First-principles data

[HSE06 hybrid DFT] Cu1 O1 Y3 (space group P4/mbm): calculated band gap Eg = 0.00 eV
[PET-OMat-S (machine-learned potential)] rutile MoO2 (space group P42/mnm), -0.75% biaxial strain in the (110) plane: total energy per atom referenced to zero strain = 2.228 meV atom⁻¹, half-trace of the in-plane stress tensor (compression negative) = -3.981 GPa
[r2SCAN meta-GGA] scheelite LuNbO₄ (space group I4₁/a) (remark: doubtful): me* = 2.32 m₀
[r²SCAN+D3(BJ)] C₂H₄O₂SSe (space group Pc): average volume per atom = 11.5 A^3/atom; vs measured: volume 11.87 Å³/atom (173 K, diffraction)
[r2SCAN meta-GGA] Pd5PbAs (space group P4/mmm), -2.4% biaxial strain in the (001) plane, other dimensions held: half-trace of the in-plane stress tensor (compression negative) = -9.437 GPa
[PBEsol+D3(BJ)] SbGa3P4 (space group P3m1): average DOS within approximately ±0.2 eV of the Fermi level = 0.317 states/eV per atom
[DFT (PBEsol)] Mo3 Sn2 W3 (space group R3̄): lowest q = 0 optical phonon frequency ν_opt (minus sign if imaginary) = 90.50 cm⁻¹
[DFT (PBEsol)] O6 Sc2 Ti1 V1 (space group R3) (remark: not the ground state): E_form = -3.12 eV atom⁻¹
[r2SCAN meta-GGA] Mg1 Rh2 Sn2 Y1 (space group P3̄m1), on the lattice of MgYRh2Ge2: elastic modulus C33 = 188.1 GPa, elastic modulus C44 = 87.03 GPa, Poisson's ratio (Voigt–Reuss–Hill average) = 0.331, polycrystalline longitudinal sound velocity = 5.436 km/s, transverse elastic wave velocity in the polycrystal = 2.734 km/s, θD from the mean sound velocity = 352.0 K
[PET-MAD-S 1.6 (machine-learned potential)] Ru2As3Bi (space group Pm): incompressibility = 142 GPa
[WC] Ag2 Cu1 N1 Te4 (space group P4̄2c) (remark: doubtful: it includes the strain energy of another functional's geometry): total-energy difference E − E(ordered I4̄) = 5.044 meV atom⁻¹
[PET-OMat-S (machine-learned potential)] Co1 Cu1 Pt4 Ru2 (space group P4/mmm): elastic modulus C44 = 109.4 GPa, Poisson's ratio (Voigt–Reuss–Hill average) = 0.312, polycrystalline longitudinal sound velocity = 4.692 km/s, transverse elastic wave velocity in the polycrystal = 2.454 km/s, θD from the mean sound velocity = 337.6 K
[MACE-MPA-0 (machine-learned potential)] PtCoAl (space group P-62m): average volume per atom = 13.6 A^3/atom
[B1WC] CuAg3Zn2Si2S8 (space group P1), +2% uniaxial strain along [010], other dimensions held: calculated minimum direct band gap = 2.343 eV
[r2SCAN meta-GGA] F6 K1 Pd1 (space group R3̄m), -1.2% uniaxial strain along [1-100]: average volume per atom = 14.2 A^3/atom
[r2SCAN meta-GGA] Cu1 La2 Ni4 Si3 (space group P4̄m2): E_form = -0.65 eV atom⁻¹
[HISS] FeCo2PtNi4 (space group Pmmm): calculated band gap Eg = 0.00 eV
[r²SCAN+rVV10] Zr3MoSe2Te6 (space group P2/m): average volume per atom = 28.3 A^3/atom
[r2SCAN meta-GGA] MoRu2Ni (space group P4/mmm), on the lattice of NbRu2Ni: magnetic moment = 0.00 Bohr magnetons per atom
[DFT (PBEsol)] Fe2 Mn3 Ni1 Pt2 (space group Pmm2), -1.5% biaxial strain in the (001) plane: maximum distance from Pt to its first-shell neighbors = 3.067 Å, lattice strain perpendicular to the (001) planes = 2.503 %
[r2SCAN meta-GGA] TaTi2 (space group Cmmm): ρ_calc = 8.807 g/cc, mean NN distance = 2.807 Å, lattice constant a = 4.586 Å, cell parameter along the b axis = 13.63 Å, lattice parameter c = 3.339 Å, mean distance between the titanium site and the 8 closest atoms = 2.832 Å
[PET-OMAD-S (machine-learned potential)] Nb₂GaC MAX phase: average volume per atom = 14.2 A^3/atom
[optB88-vdW] Ru5 Si4 Ta1 (space group P4/mmm): calculated band gap Eg = 0.00 eV
[HSE06 hybrid DFT] Ga2 Rh2 U1 (space group Fmmm): E_form = -0.91 eV atom⁻¹